* CoAl7 (Fm-3m): HSE06 hybrid DFT (remark: doubtful: a missing or small moment may come from starting with too little spin, or none) volume per atom 14.8 Å³/atom
* Ni2In3 (P-3m1), -0.8% uniaxial strain along [11-20]: DFT-LDA volume per atom 16.8 Å³/atom [experiment: unstrained Ni2In3 (P-3m1): volume = 17.65 Å³/atom (diffraction)]